Calculated properties

| crystal | space group | case | functional | remark | result | measured |
|---|---|---|---|---|---|---|
| MgZn4O5 | C2/m | -1.5% biaxial strain in the (001) plane | DFT-PBEsol | - | strain energy Es 3.964 meV per atom; average in-plane normal stress (+ tensile, − compressive) -4.503 GPa | - |
| Si5Ge2Sn3 | No. 160 | - | GFN1-xTB (tight binding) | - | average volume per atom 25.4 Å3/atom | - |
| mercuric sulfate (HgSO4) | No. 216 | - | SevenNet-l3i5 (machine-learned potential) | without LO-TO splitting | maximum zone-center phonon frequency (no LO-TO splitting) 1027 cm-1 | - |
| Hf4AgCu | No. 12 | - | DFT-PBEsol | - | lattice parameter a 11.76 Å; lattice parameter b 3.163 Å; c-axis lattice parameter 6.350 Å; ρ_calc 12.92 g cm⁻³; mean nearest-neighbour distance 2.864 Å; conventional-cell β 105.5 degrees | - |
| MnZn3 | No. 194 | -1% uniaxial strain along [1-100] | CHGNet 0.3.0 (machine-learned potential) | - | average volume per atom 14.2 Å3/atom | unstrained MnZn3 (Pm-3m): volume 14.38 Å³/atom (diffraction) |
| RuRh2CoAl4 | No. 99 | -1.5% biaxial strain in the (001) plane | WC | - | electronic density of states near the Fermi level (within about 0.2 eV) 0.286 states/eV per atom | - |
| CoAu2Ag | No. 12 | +0.8% uniaxial strain along [100] | DFT-PBEsol | - | average volume per atom 15.5 Å3/atom | - |
| W4SeS7 | No. 160 | +0.5% biaxial strain in the (0001) plane | PBE+D3(BJ) | - | softest optical mode frequency at q = 0 (negative if unstable) 124.5 cm-1; direction-averaged optical dielectric constant 12.06 | - |
| PtIr | P-3m1 | - | SCAN | - | electronic density of states near the Fermi level (within about 0.2 eV) 1.167 states/eV per atom; average vF 4.420 10⁵ m/s | - |
| PbSnCS | No. 156 | - | DFT (LDA) | - | softest optical mode frequency at q = 0 (negative if unstable) 20.16 cm-1 | - |
| Ga4AlAsPSb3 | No. 1 | - | PET-MAD-S 1.6+D3(BJ) (machine-learned potential) | - | average volume per atom 25.3 Å3/atom | - |
| Al5GaN6 | No. 123 | - | PET-OMAD-S (machine-learned potential) | - | elastic stiffness coefficient c44 271.4 GPa; Poisson's ratio from the Hill-averaged bulk and shear moduli 0.187; polycrystalline P-wave velocity 10.54 km s⁻¹; vt (polycrystal) 6.539 km s⁻¹; θD from the mean sound velocity 1052 K | - |
| SnPtS4 | No. 156 | +0.8% biaxial strain in the (0001) plane | WC | - | electron effective mass 0.54 m_e | - |
| VNbO4 | No. 65 | - | DFT-r2SCAN | - | maximum local spin moment 1.794 μ_B | - |
| Eu2OSe | R-3m | - | DFT-PBE | - | ρ_calc 7.660 g cm⁻³; mean nearest-neighbour distance 2.713 Å; lattice parameter a 3.902 Å; c-axis lattice parameter 19.67 Å; average distance from the O site to its 6 nearest neighbors 2.630 Å | - |
| BaCd | No. 221 | - | DFT (LDA) | - | average volume per atom 33.8 Å3/atom | - |